DFT results

Compound & Space group & System & Theory & Theoretical minimum vertical band gap [eV] & experiment \\
\hline
β-gallium selenide & P6$_{3}$/mmc, No. 194 & freestanding sheet, 4 ML & HSE06@PBE & 1.882 & bulk GaSe (P63/mmc): smallest direct gap = 1.97 eV (powder, diffuse reflectance) \\
PbSnO2 & P4/nmm & sheet, 4 layers & PBE0@PBE & 3.071 & - \\
phenacite-type germanium nitride & - & (0001) face, 6.1 Å thick film & LDA & 1.247 & - \\
ordered Cd$_{0.5}$Mg$_{0.5}$S$_{0.5}$Te$_{0.5}$ & P3m1, No. 156 & (11$\bar{2}$0) face, 4.3 Å thick film & HSE06@PBE & 3.595 & - \\
silver sulfide & Cmcm, No. 63 & (010) face, 6.9 Å thick film & HSE06@PBE & 2.985 & bulk Ag2S (P21/c): band gap = 1.1 eV (approximate) \\
rock salt lead selenide & - & (001) face, 9.3 Å thick film & HSE06 & 1.171 & bulk PbSe (rocksalt, Fm-3m): smallest direct gap = 0.29 eV (300 K) \\
rutile titanium dioxide & P4$_{2}$/mnm, No. 136 & (110) face, 6.4 Å thick film & HSE06 & 4.121 & bulk TiO2 (rutile, P42/mnm): smallest direct gap = 3.2 eV \\
ordered AlP$_{0.4}$As$_{0.6}$ & Imm2, No. 44 & (100) face, 4.0 Å thick film & HSE06@PBE & 2.803 & - \\